DFT results

The (213) facet of Co2Rh (I4/mmm, no. 139) was studied in r2SCAN meta-GGA, where its specific surface energy equals 2.55 J m-2. Within r2SCAN meta-GGA, InAsO4 (Pbcn) is found to have a formation enthalpy of -1.60 eV per atom. When InAsO4 (phase not stated) is measured, the formation enthalpy is -233.8 kcal/mol (298 K). Within r2SCAN meta-GGA, Nb2MoB6 (P6/mmm) is found to have a cell volume per atom of 9.1 Å3/atom. Within r2SCAN meta-GGA, LuPa3N4 (R-3m, no. 166) is found to have a formation enthalpy of -1.82 eV per atom. Zn2Sn2SbP3 (C2, no. 5) was studied in r2SCAN+rVV10, where its cell volume per atom equals 24.3 Å3/atom. Within r2SCAN meta-GGA, Rb3Ga13As10 (Pm-3, no. 200) is found to have a formation enthalpy of -0.39 eV per atom. TlInS2 (thallium indium sulfide) (R-3m, no. 166) was studied in HSE06 hybrid DFT, where its theoretical E_g equals 1.29 eV. When TlInS2 (monoclinic layered, C2/c) is measured, the band gap is 2.23 eV (300 K, optical measurements). Al4Ge3Sb4SiO24 (Pmm2, no. 25) was studied in r2SCAN+rVV10, where its electron effective mass m* equals 0.34 m_e.